DFT results

Co2NiSi6 in No. 12, point defect V_Ni^×, 36 atoms per supercell, pure elements as reference / MACE-MPA-0 (machine-learned potential) / formation energy E_f: 2.43 eV
VWSi4 (110) in No. 12, 5.9 Å thick / LDA / density of electronic states g(E) within roughly 0.2 eV on either side of the Fermi level: 0.651 states/eV per atom
antifluorite K2Te (111), 9.5 Å thick / HSE06@PBE / calculated band gap: 2.73 eV
Hf2Au (001) in No. 139, 11.5 Å thick / PBEsol / E_surf: 2.92 J m⁻²
MgHgTe2 (11-20) in No. 160, 4.6 Å thick / revTPSS / conduction band minimum below the vacuum level: 3.41 eV
LaErO3 in P3m1, (11-20) surface, 3.8 Å film / PBE / magnetic moment: 0.60 μB/atom
Sr2CrVO6 in Fm-3m, neutral Sr vacancy, 40-atom cell / PBE / total spin magnetic moment of the cell: 10 μB / largest local spin magnetic moment μ_spin: 2.122 μB
In3Ga3PAs5 in No. 146, point defect Pb_In (site 3 of 3), on 1 of 12 sublattice sites / PBEsol / lattice parameter a: 7.153 Å / c-axis lattice parameter: 20.43 Å / mean dopant-site bond length (CN = 4): 2.701 Å / relative change in volume per atom: 0.881 %
Y2Sc2InN5 in No. 139 / PET-MAD-S 1.6 (machine-learned potential) (remark: without LO-TO splitting) / maximum zone-center phonon frequency (no LO-TO splitting): 634 cm^-1
rhombohedral graphite (C) / LDA (remark: doubtful: the pseudopotential, basis or grid may have caused an error) / atomic volume: 8.4 Å³/atom; vs experiment: volume 8.74 Å³/atom (diffraction)
NbNiAl2 in I-4m2, (100) surface, 3.8 Å film / PBEsol / E_surf: 1.90 J m⁻²
HfSe2 (001) in No. 14, 9.9 Å thick / PET-OMAD-S (machine-learned potential) / E_surf: 0.71 J m⁻²
PtSeTe (11-20) in No. 156, 3.9 Å thick / PBEsol / average nearest-neighbour interatomic distance: 2.502 Å / z_max − z_min of the slab's atomic positions: 2.705 Å / minimum distance between any two atoms: 2.497 Å
KCaCO3F (11-20) in No. 187, 5.2 Å thick / PBE / E_surf: 0.40 J m⁻²
In2AlPAs2 (11-20) in No. 156, 8.4 Å thick / revPBE / calculated min. direct gap: 1.284 eV
WMo6 (110) in No. 12, 13.0 Å thick / PET-OMat-S (machine-learned potential) / E_surf: 2.99 J m⁻²